| Formula | Space group | System | Method | Remark | Result | experimental value |
|---|---|---|---|---|---|---|
| tetragonal Mn2Rh4PtAlB2 | No. 127 | without spin polarization | DFT-r2SCAN | - | cell volume per atom 12 Å³ per atom | - |
| rhombohedral Cs3P11 | No. 155 | - | r²SCAN+rVV10 | - | calculated bandgap energy 2.2 eV | - |
| CsYSiS4 | P212121 | - | HSEsol | - | calculated direct band gap 3.89 eV; ρ 3.41 g/cm3; formation energy with respect to competing phases -45 meV per atom | CsYSiS4 (orthorhombic): density 3.389 g/cm³ (calculated from X-ray cell) |
| RbTaF6 | P42/mcm | - | DFT-HSE06 | - | calculated direct band gap 8.69 eV | - |
| hexagonal CaIr3B2 | No. 191 | - | DFT-r2SCAN | - | ρ 13.32 g/cm3; formation energy with respect to competing phases 10 meV per atom; cohesive energy 6.62 eV per atom; density of states at the Fermi level 0.16 per eV per atom | - |
| CoF3 | I41/amd | - | r²SCAN+U | - | cell volume per atom 16 Å³ per atom | CoF3 (R-3c): volume 12.09 Å³/atom (diffraction) |
| monoclinic Sr3Bi2Fe2O9 | No. 12 | - | r²SCAN+U | - | magnetic moment per atom 0.0 Bohr magnetons per atom | - |
| Rb2LiScF6 | Fm-3m | - | r²SCAN0 | - | cell volume per atom 14 Å³ per atom | - |
| MnRuOBr4 | P2/m | - | r²SCAN+U+rVV10 | - | ρ 4.84 g/cm3; formation energy with respect to competing phases 23 meV per atom | - |
| monoclinic NaLiB2O4 | No. 14 | compare: mixture | LDA against the same mixture | - | formation energy with respect to competing phases (LDA) 56 meV per atom | - |
| orthorhombic CsSrBr2Cl | No. 63 | - | DFT-HSE06 | - | calculated bandgap energy 6.0 eV | - |
| hexagonal CaYAu2Si2 | No. 187 | - | DFT-r2SCAN | - | formation enthalpy -0.8 eV per atom | - |
| trigonal V2Be2CN2 | No. 164 | - | r²SCAN+rVV10 | - | magnetic moment per atom 0.0 Bohr magnetons per atom | - |
| monoclinic TlAcF6 | No. 11 | - | DFT-PBEsol | - | ρ 8.15 g/cm3 | - |
| rhombohedral NaTbS2 | No. 166 | permittivity: PBEsol | an optimally tuned hybrid (PBE-based, from PBEsol's permittivity) | 4f levels left out | calculated direct–fundamental bandgap difference (optimally tuned hybrid functional) 0.90 eV; tuned short-range Fock exchange fraction α 34.2 %; spatial spread of the Wannier orbital on which the hybrid functional is tuned 2.25 Å² | - |
| NaCuGa2Te4 | I-4 | - | HSEsol | - | calculated bandgap energy 1.5 eV | - |